According to PET-OMAD-S (machine-learned potential), KZnSb in P6$_3$mc (in the KSnSb lattice) (remark: without LO-TO splitting) has a highest phonon wavenumber at q = 0 (without LO–TO splitting) of 228 cm⁻¹.
According to PBE, HfSnO$_4$ in Cmmm (+2% isotropic strain within the (001) plane) (remark: without LO-TO splitting) has a highest phonon wavenumber at q = 0 (without LO–TO splitting) of 704 cm⁻¹.
At the PBEsol level, delafossite silver indium oxide in R-3m (-1.2% isotropic strain within the (10-10) plane) (remark: without LO-TO splitting) shows a highest phonon wavenumber at q = 0 (without LO–TO splitting) of 620 cm⁻¹. As measured, unstrained AgInO2 (3-layer polytype, R-3m) has a highest zone-centre phonon of 614 cm⁻¹ (powder, Raman).
At the PBE+D3(BJ) level, LiCuBr$_2$ in P-4m2 (+0.75% isotropic strain within the (001) plane) (remark: without LO-TO splitting) shows a highest phonon wavenumber at q = 0 (without LO–TO splitting) of 338 cm⁻¹.
According to PBE, HgMg2SeTe2 in I-4m2 (remark: without LO-TO splitting) has a highest phonon wavenumber at q = 0 (without LO–TO splitting) of 267 cm⁻¹.
At the MACE-MPA-0 (machine-learned potential) level, Ag$_5$NS$_4$Cl$_2$ in Amm2 (remark: without LO-TO splitting) shows a highest phonon wavenumber at q = 0 (without LO–TO splitting) of 584 cm⁻¹.
At the MACE-MPA-0 (machine-learned potential) level, Ti$_2$CO in R-3m (remark: without LO-TO splitting) shows a highest phonon wavenumber at q = 0 (without LO–TO splitting) of 556 cm⁻¹.
According to PET-OMAD-S (machine-learned potential), ordered CdTe$_{0.5}$S$_{0.5}$ in P-4m2 (remark: without LO-TO splitting) has a highest phonon wavenumber at q = 0 (without LO–TO splitting) of 236 cm⁻¹.
According to PBE+D3(BJ), MoSSe in P-6m2 (at 3 GPa) (remark: without LO-TO splitting) has a highest phonon wavenumber at q = 0 (without LO–TO splitting) of 463 cm⁻¹. When MoSSe (P3m1) is measured, the highest zone-centre phonon is 442 cm⁻¹ (film, 1 layer, 10 K, Raman).
At the PBEsol level, ordered Mg$_2$Ge$_{0.5}$Si$_{0.5}$O$_4$ in P3m1 (remark: without LO-TO splitting) shows a highest phonon wavenumber at q = 0 (without LO–TO splitting) of 933 cm⁻¹.
According to rVV10, ZrWS4 in P2/m (remark: without LO-TO splitting) has a highest phonon wavenumber at q = 0 (without LO–TO splitting) of 349 cm⁻¹.
According to PBEsol, rutile germanium oxide (uniaxially strained by -0.75% along [001]) (remark: without LO-TO splitting) has a highest phonon wavenumber at q = 0 (without LO–TO splitting) of 819 cm⁻¹. When unstrained GeO2 (rutile-type, P42/mnm) is measured, the highest zone-centre phonon is 873 cm⁻¹ (300 K, micro-Raman spectroscopy).
According to PET-OMAD-S (machine-learned potential), LaMg$_3$Si$_2$ in P6/mmm (remark: without LO-TO splitting) has a highest phonon wavenumber at q = 0 (without LO–TO splitting) of 361 cm⁻¹.
At the PET-OMat-S (machine-learned potential) level, a sheet of GaSe (gallium(II) selenide) (under an in-plane biaxial strain of +1.5%) (remark: without LO-TO splitting) shows a highest phonon wavenumber at q = 0 (without LO–TO splitting) of 286 cm⁻¹.
At the GFN1-xTB (tight binding) level, Si3Ge2Sn in P3m1 (remark: without LO-TO splitting) shows a highest phonon wavenumber at q = 0 (without LO–TO splitting) of 423 cm⁻¹.
At the PET-OMAD-S (machine-learned potential) level, ordered K$_{0.5}$Li$_{0.5}$Te in P6$_3$/mmc (remark: without LO-TO splitting) shows a highest phonon wavenumber at q = 0 (without LO–TO splitting) of 200 cm⁻¹.
According to PBE, Sc$_2$AlN$_3$ in I4/mmm (uniaxially strained by +2% along [110]) (remark: without LO-TO splitting) has a highest phonon wavenumber at q = 0 (without LO–TO splitting) of 705 cm⁻¹.
According to PBEsol, KCrH$_3$ in Pm-3m (remark: without LO-TO splitting) has a highest phonon wavenumber at q = 0 (without LO–TO splitting) of 1095 cm⁻¹.
At the PET-OMat-S (machine-learned potential) level, Cs$_2$SnI$_6$ (cesium hexaiodostannate(IV)) in Fm-3m (remark: without LO-TO splitting) shows a highest phonon wavenumber at q = 0 (without LO–TO splitting) of 147 cm⁻¹.
According to CHGNet 0.3.0 (machine-learned potential), ordered Ge$_{0.25}$Si$_{0.75}$ in P2$_1$/m (remark: without LO-TO splitting) has a highest phonon wavenumber at q = 0 (without LO–TO splitting) of 347 cm⁻¹. Measurements on Ge0.25Si0.75 (diamond-type random alloy, Fd-3m) find a highest zone-centre phonon of 502 cm⁻¹ (film, 300 K, Raman scattering).
According to PBEsol, MgZnO2 in P3m1 (at 6 GPa) (remark: without LO-TO splitting) has a highest phonon wavenumber at q = 0 (without LO–TO splitting) of 578 cm⁻¹.
According to MACE-MPA-0 (machine-learned potential), HfWVC$_3$ in P-3m1 (at 15 GPa) (remark: without LO-TO splitting) has a highest phonon wavenumber at q = 0 (without LO–TO splitting) of 687 cm⁻¹.
According to PET-OMat-S (machine-learned potential), ScYN2 in P4/mmm (remark: without LO-TO splitting) has a highest phonon wavenumber at q = 0 (without LO–TO splitting) of 507 cm⁻¹.
According to MACE-MPA-0 (machine-learned potential), Cr$_2$MoN$_3$ in Immm (remark: without LO-TO splitting) has a highest phonon wavenumber at q = 0 (without LO–TO splitting) of 431 cm⁻¹.